crystal	symmetry	system	method	result	expt.
Pt2SiGe2	Cm	-	PBEsol	min. optical phonon freq. at Γ (imag. as negative) 43.60 1/cm	-
MgPdCuSi	F$\bar{4}$3m	-	PBEsol	formation enthalpy -0.4 eV/atom	-
Sc2NbPt6Ni3	C2/m	-	PBEsol	formation enthalpy -0.8 eV/atom	-
1T-HfSe$_{2}$	P$\bar{3}$m1	sheared by +3% between the [1$\bar{1}$00] and [0001] axes	r2SCAN+D3(BJ)	theoretical E$_{g}$^dir 1.730 eV	unstrained HfSe2 (1T, P-3m1): smallest direct gap = 2.02 eV (reflectivity)
Zr$_{2}$TiPt$_{3}$GeSi$_{2}$	Imm2	-	r2SCAN	V/N 18 Å³/atom	-
RuRh2Al3	P4/mmm	-	PET-OMat-S (machine-learned potential)	min. optical phonon freq. at Γ (imag. as negative) 114.2 1/cm	-
Ge$_{2}$Sn$_{4}$SiC	Amm2	+1.6% [100] uniaxial strain	PET-MAD-S 1.6 (machine-learned potential)	V/N 25 Å³/atom	-
Cu2O	Pn-3m	+3% biaxial strain in the (111) plane, other dimensions held	RS-DDH	theoretical E$_{g}$^dir 1.490 eV	unstrained Cu2O (Pn-3m): band gap = 2.0 eV (bulk)